First-principles data

We ran revTPSS on GaAlNi$_{12}$Si$_2$ (No. 139) and found that its excess enthalpy over a mechanical mixture of P4/mmm Ni$_6$GaSi and P4/mmm Ni$_6$AlSi is 1.032 meV atom⁻¹. When Al substituting for Ga in In3GaO6 (R3) (1 in 4) is calculated with MACE-MPA-0+D3(BJ) (machine-learned potential), the substitution energy E$_{sub}$ is -2.64 eV. When ZnCl2 (P42/nmc) is calculated with PET-OMAD-S+D3(BJ) (machine-learned potential), the volume per atom is 22.6 Å^3/atom. Measurements on ZnCl2 (P21/c) find a volume of 25.10 Å³/atom (diffraction). When the V$_{\mathrm{Cu}}^{0}$ defect in GaCu$_2$ScO$_4$ (No. 164) (32 atoms/cell) is calculated with PBEsol0, the theoretical maximum gap around the Fermi energy is 1.783 eV, the theoretical electronic gap between occupied and empty levels is 0.000 eV, the net spin magnetic moment per cell is 1 μB and the largest local spin magnetic moment μ$_{spin}$ is 0.240 μB. When the Cl$_{\mathrm{O}}$ defect (next to 1 Ti and 2 Zr) in ordered Zr$_{0.5}$Ti$_{0.5}$O$_2$ (No. 26) (1 out of 16) is calculated with RPBE (remark: doubtful: it includes the strain energy of another functional's geometry), the substitution energy E$_{sub}$ is 3.15 eV. We ran DFT (PBE) on the (110) surface of B2 CoFe (Pm-3m) (4.0 Å film) and found that its average distance from each atom to its closest neighbor is 2.367 Å, its film thickness (nucleus to nucleus) is 2.006 Å and its shortest interatomic distance is 2.367 Å. When the (110) surface of InLiO (P4/mmm) (6.2 Å film) is calculated with DFT (LDA), the average distance from each atom to its closest neighbor is 2.070 Å, the film thickness (nucleus to nucleus) is 4.489 Å and the shortest interatomic distance is 1.916 Å. When MgZrO3 (R-3) is calculated with DFT (PBE), the G$_{Hill}$ is 70.24 GPa, the Hill-averaged Young's modulus is 181.2 GPa, the elastic modulus C$_{11}$ is 274.1 GPa, the elastic modulus C$_{12}$ is 128.5 GPa, the elastic modulus C$_{13}$ is 74.40 GPa and the elastic modulus C$_{33}$ is 216.1 GPa.